First-principles data

Stillinger-Weber (force field) predicts that Cd₃HgSSe₃ (R3m) has a c44 of 27.37 GPa, a Γ-point frequency of the computational cell's topmost phonon branch of 345.4 cm-1, a Poisson's ratio νH in the Hill approximation of 0.272, a polycrystalline longitudinal elastic wave velocity vl of 3.917 km/s, an aggregate shear-wave velocity VS of 2.192 km/s and a θD from the mean sound velocity of 242.0 K.
PBEsol predicts that Ti₂SiGe (P6̄m2) has a mean density of states in a window of roughly ±0.4 eV centred on EF of 0.581 states/eV per atom.
PET-OMAD-S (machine-learned potential) predicts that Cd₂Hg₂Zn₄P₄Br₃Cl (Fmm2) has a K0 of 39 GPa.
r2SCAN+rVV10 predicts that a nanosheet of Li₄OI₂ (I4/mmm) (3 monolayers) has an ionization potential (IP) of 6.27 eV.
PBEsol predicts that In₅Al₂GaP₃Sb₅ (Pm) has a formation enthalpy of -0.11 eV per atom.
PBE predicts that Li₂TaNbO₆(010) surface (Amm2) (9.8 Å thick film) has an ionization potential (IP) of 7.65 eV.
HSEsol gives Co₃ZnF₈ (P2/m) a total magnetic moment per atom of 0.75 Bohr magnetons per atom.
PBE gives Li₃In(110) surface (Fm3̄m) (7.0 Å thick film) a γ_surf of 0.63 J m⁻².
PBE predicts that MoC (F4̄3m) has a mean density of states in a window of roughly ±0.4 eV centred on EF of 0.688 states/eV per atom.
RPBE predicts that GeS(112̄0) surface (R3m) (15.0 Å thick film) has an ionization potential (IP) of 4.60 eV. Experiment gives GeS (orthorhombic layered, Pnma) an ionisation energy of 5.74 eV (XPS).
r2SCAN predicts that SnGe₂O₆(001) surface (C2/c) (5.3 Å thick film) has a γ_surf of 1.39 J m⁻².
PBE gives a neutral tellurium antisite on the zinc site (Te_Zn) in Hg₂ZnTeS₂ (Cm) (supercell size: 30 atoms) (remark: doubtful) a net spin magnetisation per cell of 0.249 μ_B and a maximum local spin moment of 0.052 μ_B.
r2SCAN predicts that Cs₂PtClF₅ (I4mm) (remark: doubtful: the cell and its end members may not have kept one structure) has a ΔH_mix relative to Cs₂PtF₆ (Fm3̄m) and Cs₂PtCl₆ (Fm3̄m) of 18.54 meV atom⁻¹.
PET-OMat-S (machine-learned potential) gives In₃Al₂P₃As₂(112̄0) surface (R3m) (6.2 Å thick film) a γ_surf of 0.61 J m⁻².
PBE+D3(BJ) gives a nanosheet of BiSbSeTe₂ (P2/m) (layer count 1) an ionization potential (IP) of 5.09 eV.
PBEsol predicts that CuCrS₂ (R3m) has a total magnetic moment per atom of 0.75 Bohr magnetons per atom.
LDA predicts that WMoN₂(100) surface (Imm2) (8.5 Å thick film) has a mean density of states in a window of roughly ±0.2 eV centred on EF of 0.559 states/eV per atom.
PBEsol gives theta-Al₂Cu(100) surface (6.1 Å thick film) a computed energy gap of 0.00 eV. Experimentally, bulk Al2Cu (Al2Cu type, I4/mcm) has a band gap of 0 eV (a metal, no gap).
r2SCAN predicts that SnGeN₂(010) surface (Ima2) (3.8 Å thick film) has an average distance from each atom to its closest neighbor of 1.862 Å, a film thickness measured between the outermost atomic centers of 2.254 Å and a shortest interatomic distance of 1.725 Å.
MACE-MPA-0 (machine-learned potential) gives Zn₃O₂S(100) surface (Imm2) (7.0 Å thick film) a γ_surf of 0.52 J m⁻².
PBEsol predicts that the neutral aluminum vacancy (V_Al) (site 2 of 2) in InGaAl₂O₆ (R3) (supercell size: 40 atoms) has a mean outward relaxation of the nearest neighbours around the defect of 0.213 Å and a maximum host-atom displacement Δr_max of 0.360 Å.
PBEsol predicts that the neutral barium vacancy (V_Ba) in cubic perovskite BaTiO₃ (supercell size: 35 atoms) has a computed widest DOS gap near the Fermi level EF of 1.797 eV and a computed occupied-unoccupied gap of 0.000 eV. Experimentally, undoped BaTiO3 (Pm-3m) has a band gap of 3.41 eV (thermal gap from high-temperature equilibrium conductivity (above 600 C), conductivity minimum vs PO2).
HSE06@PBE predicts that a (010)-oriented film of KO₃Cl (film thickness ~8 Å) has a computed lowest direct bandgap of 6.824 eV.
PBEsol predicts that lithium-site silver (Ag_Li) in wurtzite LiBr (substituted fraction x = 1/18) has a ΔE_sub of 2.58 eV.